Calculated properties

Within a learned potential, on slabs that it relaxed and DFT didn't, Y₅TiN₄ in #12 is found to have a mean surface energy of the equilibrium shape, from slabs that a learned potential relaxed and DFT didn't of 1.10 J/m², a share of the equilibrium shape on its main form of face, from slabs that a learned potential relaxed and DFT didn't of 34 %, a flatness of the equilibrium shape, from slabs that a learned potential relaxed and DFT didn't of 1.065, an elongation of the equilibrium shape, from slabs that a learned potential relaxed and DFT didn't of 1 and a sphericity of the equilibrium shape, from slabs that a learned potential relaxed and DFT didn't of 0.87.

ScVSi in #59 was studied in r2SCAN+rVV10, where its shear modulus equals 62 GPa and its Young's modulus equals 158 GPa.

Within RPBE, the (111) surface of YRu2B2 in Fddd (remark: on (111), O next to Y, H to Ru and Y) is found to have a barrier to splitting adsorbed H2O in RPBE of 0.34 eV and a transition-state energy for splitting H2O in RPBE of -0.453 eV.

When ZrGeTe (P4/nmm) is measured, the volume is 21.42 Å³/atom (diffraction). ZrGeTe in #129 was studied in DFT-r2SCAN, where its volume equals 23.9 Å³ per atom.

Within DFT-r2SCAN, Zn₂GeS₄ in #121 is found to have a volume of 21.2 Å³ per atom.

Within DFT-r2SCAN, Ge as a dilute alloying solute in Fe₅Ir₄ in #139 is found to have a heat of solution of Ge of -0.31 eV, a heat of solution of Ge at saturation of 0.11 eV and a change of volume by one atom of Ge of 0.1 Å³.

SrZnIn₂Sn in #107 was studied in r2SCAN+rVV10, where its magnetic moment equals 0.00 μB per atom.

Within DFT-HSE06, Hg2OF2 in C2/m is found to have a volume of 16.4 Å³ per atom.

Within HSE06 with spin-orbit coupling, Li₂BaSe₂ in #164 is found to have an excess of the least direct gap over the band gap by HSE06 with spin-orbit coupling of 0.45 eV and a narrowing of HSE06's band gap by spin-orbit coupling of 0.14 eV.

MoIr₃ in #221 was studied in DFT-r2SCAN, where its formation energy equals -0.29 eV per atom.

The (110) surface of chalcopyrite AgGaS2 in I-42d was studied in HSE06, as a correction to r2SCAN+rVV10, where its ionisation energy by HSE06 equals 6.51 eV and its electron affinity by HSE06 at the most stable face equals 4.15 eV.

Hf2Co3Ni4 in C2/m was studied in r2SCAN, with faces that a learned potential relaxed and DFT didn't, where its formation energy of a 5 nm particle, from slabs that a learned potential relaxed and DFT didn't equals -0.097 eV per atom.

Within DFT-r2SCAN, Ta₂WOs in #225 is found to have a shear modulus of 145 GPa and a Young's modulus of 373 GPa.

the Sc₃Co (001) surface in #63 (no spin) was studied in DFT-r2SCAN, where its surface energy equals 1.13 J/m².

HfTi2N3 in C2/m was studied in DFT-r2SCAN, where its volume equals 10.3 Å³ per atom.

Mg₂MnWO₆ in #146 was studied in DFT-r2SCAN, where its bulk modulus equals 146 GPa.